Simulation summary

InGaAlAs3, (100) surface slab, approximately 8 Å in thickness, {100}-oriented with respect to the parent tetragonal axes by r2SCAN+D3(BJ) → ionization potential 5.26 eV
ordered Sn0.25Si0.75 [C2/m, monoclinic], (110) surface, d_slab = 11.6 Å, hydrogen termination by r²SCAN → centre-to-centre vertical distance between the film's highest and lowest atoms other than hydrogen 11.04 Å, shortest distance between non-H atoms 2.347 Å
ordered Al0.75Ga0.25N [Pm-3m, cubic] by HSE → calculated energy gap 3.30 eV; vs experiment: Al0.75Ga0.25N (alloy, wurtzite, P63mc): band gap 5.25 eV (film, 300 K, deep-UV photoluminescence)
In3AlGaN2Sb3 [Cm, monoclinic] by GGA-PBE → separation of the closest pair of atoms 1.886 Å
hcp palladium by GGA-PBE → mean atomic volume 15.4 Å³ per atom; vs experiment: Pd (Fm-3m): volume 14.75 Å³/atom (diffraction)
ordered Bi2Te1.5S1.5, nanosheet by GGA-PBEsol → ionization potential 5.62 eV
aluminum oxide [R-3, rhombohedral] by GGA-PBEsol → calculated energy gap 5.81 eV; vs experiment: Al2O3 (phase not stated): band gap 8.8 eV (approximate)
zinc blende aluminium phosphide, (110) surface, slab thickness = 11.7 Å by r²SCAN → calculated smallest valence-to-conduction band gap at the same k-point 2.012 eV; vs experiment: bulk AlP (zincblende, F-43m): smallest direct gap 3.63 eV (at zone centre, extrapolated to 0 K)
ordered NbAs0.5P0.5 [Imm2, orthorhombic], (010) surface, slab thickness = 5.1 Å by GGA-PBE → work function 4.15 eV
LuFeGaO4 [R3m], neutral H interstitial, 28-atom cell by GGA-PBEsol → total spin magnetic moment of the cell 15.18 μ_B, largest local spin magnetic moment μ_spin 3.670 μ_B
ordered In0.5Al0.5Sb [P-4m2, tetragonal], ε_biaxial = -2.25%, strain plane (001) by GGA-PBEsol → lattice parameter along the a axis 4.372 Å, lattice constant c 6.497 Å
hexagonal zinc sulphide, (10-10) surface, slab thickness = 13.1 Å by PET-MAD-S 1.6 (machine-learned potential) → surface energy per unit area 0.50 J m-2